Simulation summary

[an optimally tuned hybrid with spin-orbit coupling] cesium fluorosulfate (Ima2): calculated energy gap = 10.27 eV
[G0W0 with spin-orbit coupling] K2PtF6 (P-3m1): calculated energy gap = 6.81 eV
[r2SCAN+rVV10] Mn1 O1 Te1 U1 (P4/nmm): calculated energy gap = 0.00 eV
[HSE] BeMoN2 (P63mc): calculated energy gap = 1.68 eV
[HSE] Mg4Sb2O9 (P-3c1): calculated energy gap = 4.82 eV
[DD-r2SCANH with spin-orbit coupling] Cl3 La2 P1 (Pn3̄m): calculated energy gap = 2.20 eV
[r²SCAN] Cl2 F3 N1 Re1 (P1̄): calculated energy gap = 0.79 eV
[HSE] Au3 Cu1 S2 (R3̄m): calculated energy gap = 2.70 eV
[HSE] F6 Ta1 Tl1 (Fm3̄m): calculated energy gap = 6.69 eV
[r²SCAN] CsNi(CN)3 (C2): calculated energy gap = 3.02 eV
[r2SCAN+U] Fe3 Li3 Mn2 O8 (R3̄m): calculated energy gap = 0.00 eV
[HSE] CaAgBi (P63mc): calculated energy gap = 0.13 eV
[HSE] Mg2 O4 Tc1 (Imma): calculated energy gap = 3.01 eV
[r²SCAN] Al1 Fe2 W1 (Fm3̄m): calculated energy gap = 0.00 eV
[HSE] Ag1 Cu3 Te4 Zr1 (P4̄3m): calculated energy gap = 2.22 eV
[PBE0] ilmenite-type MgGeO3 (R-3): calculated energy gap = 6.74 eV; vs experimental value: MgGeO3 (Pbca): optical gap = 5.68 eV (polycrystal, 295 K, diffuse reflectance)